Calculated properties

HSE03 gives a freestanding sheet of Bi2Te3 [R-3m] (2L) a theoretical band gap of 0.8 eV. Experiment gives Bi2Te3 (rhombohedral tetradymite, R-3m) a band gap of 0.14 eV (film, 10 layers, 300 K, ARPES).